DFT results

According to r2SCAN+rVV10 with independent particles and r2SCAN+rVV10's gap, where absorption reaches 1 per μm, K4BeAs2 (R-3m) (remark: by direct transitions alone, 0.83 eV above the indirect gap) has a photon energy at which the absorption coefficient reaches 1 μm⁻¹ of 2.13 eV.

According to r2SCAN meta-GGA, PaRu2Ga (P4/mmm) has a V/N of 16.6 Å³/atom.

According to r2SCAN meta-GGA, SrMgCd3 (I-4m2) has a magnetic moment per atom of 0.00 μB/atom.

According to PBEsol, quasi-harmonic to first order, ScNbSnB2 (P3m1) has an average linear thermal expansion coefficient at room temperature (PBEsol) of 7.2 ppm/K, an average linear thermal expansion coefficient from 300 to 1000 K calculated with PBEsol of 8.6 ppm/K, a GGA-PBEsol mean Grüneisen coefficient at room temperature of 1.40 and a thermal pressure coefficient αK_T at room temperature (PBEsol) of 3.22 MPa/K.

At the r2SCAN meta-GGA level, ilmenite-type ZnGeO3 (gap: HSE06, wavelength: 589, thickness: 500) shows a computed Kane parameter Ep for the transition across the lowest direct bandgap of 0.00 eV.

According to r2SCAN meta-GGA, PtSbS (Pca2_1) has a bandwidth of hyperbolic dispersion of 0.17 eV, a chroma C* of 5, a lightness L* of 73, an a* value of 3, a CIELAB b* of 4 and a lowest plasma energy ħω_p over all polarisations of 1.65 eV.

According to HSE06 hybrid DFT, Bi3O2S2Cl (I4mm) has a computed band gap Eg of 1.25 eV.

At the r2SCAN meta-GGA level, Ca2BN2I (R-3m) shows a highest Γ-point phonon frequency without LO–TO splitting of 1756 1/cm, a position of the strongest Raman peak between 120 and 400 cm⁻¹ of 327 1/cm, an absolute Raman efficiency of the dominant line in the 120–400 cm⁻¹ window of 69.7 10⁻⁹ per cm and steradian, a combined scattering efficiency of all Raman peaks from 120 to 400 cm⁻¹ (longitudinal optical phonons omitted) of 80.2 10⁻⁹ per cm and steradian and a fraction of the full spectrum's integrated Raman intensity due to the strongest line from 120 to 400 cm⁻¹ of 34 %.

At the DFT (PBE) level, NaZn2Ge2 (I4/mmm) shows a computed band gap Eg of 0.00 eV.

According to r2SCAN meta-GGA, Zn2Si2O3(PO4)2 (C2) has a static k value of 4.6.

At the a learned potential, quasi-harmonic to first order, on a structure that the potential relaxed and DFT didn't level, PrMgPdZn3 (R3m) shows an average linear thermal expansion coefficient at room temperature (machine-learning potential) of 18.0 ppm/K, a Grüneisen γ (300 K, ML potential) of 1.97, a constant-volume temperature derivative of pressure at room temperature from a machine-learned force field of 4.33 MPa/K, an a-axis CTE at room temperature (MLIP) of 17.8 ppm/K, a b-axis CTE at room temperature (ML potential) of 17.8 ppm/K and an axial thermal expansivity (1/c)(dc/dT) at room temperature from an ML potential of 18.3 ppm/K.

At the r2SCAN+rVV10 level, TlAgI2 (I4/mcm) shows a V/N of 32.9 Å³/atom. In the lab, TlAgI2 (I4/mcm) shows a volume of 33.30 Å³/atom (diffraction).

At the DFT (PBEsol) level, MgAuGa4 (I4/mcm) shows a V/N of 18.2 Å³/atom.

According to DFT (PBEsol), ZrZnIn2 (P4/mmm) has an E_form of -0.32 eV/atom.

According to DFT (PBEsol), MgP (Fm-3m) (wavelength: 532, thickness: 10) has a lowest plasma energy ħω_p over all polarisations of 6.21 eV, an intermediate-to-maximum principal plasma frequency ratio of 1, an energy width ΔE of the transparent range above the lowest plasmon resonance of 0.00 eV, a reflectance at 532 nm of 62 %, a −ε′/ε″ (532 nm) of 1.54 and a lightness L* of 84.

According to PBE, for the best-conducting or the mean polarisation, Sc3ZnC4 (Immm) (wavelength: 633, thickness: 10) has an Epl of the lowest plasmon mode (best-conducting or average polarization) of 11.85 eV.